First-principles data

Crystal & Symmetry & Method & Result \\
\hline
ScBaSi & P4/nmm & DFT-PBE & volume per atom 29.2 Å^3/atom \\
(0001)-oriented Cu$_{7}$Sc$_{2}$Ba surface & R$\bar{3}$m & DFT-r2SCAN & E$_{vac}$ − E$_{F}$ 1.82 eV \\
Sn$_{2}$AlNb$_{4}$Si & I4/mcm & DFT-r2SCAN & E$_{form}$ -0.27 eV atom⁻¹ \\
cubic perovskite cesium calcium hydride & - & DFT-r2SCAN & D$_{calc}$ 3.00 g/cm^3; E$_{hull}$ (compound itself excluded from the hull) 6 meV/atom; E$_{coh}$ per atom 2.46 eV atom⁻¹ \\
Al$_{8}$SrBa$_{3}$ & P4/mmm & DFT-r2SCAN & D$_{calc}$ 3.39 g/cm^3; E$_{hull}$ (compound itself excluded from the hull) 51 meV/atom; E$_{coh}$ per atom 3.30 eV atom⁻¹; Fermi-level density of states 0.31 per eV per atom \\
CaNaP & F$\bar{4}$3m & DFT-HSE06 & calculated E$_{g}$ 2.58 eV \\
RaNiPdSi2 & Pbcm & r²SCAN+rVV10 & E$_{form}$ -0.60 eV atom⁻¹ \\
cubic potassium hexafluorosilicate & - & an estimate of the light of Eu²⁺ (r²SCAN+U ΔSCF and a learned potential's force constants for a structure that it relaxed and DFT didn't) & estimated Eu²⁺ Stokes shift 0.18 eV; estimated FWHM of the Eu²⁺ emission band at 300 K 164 meV \\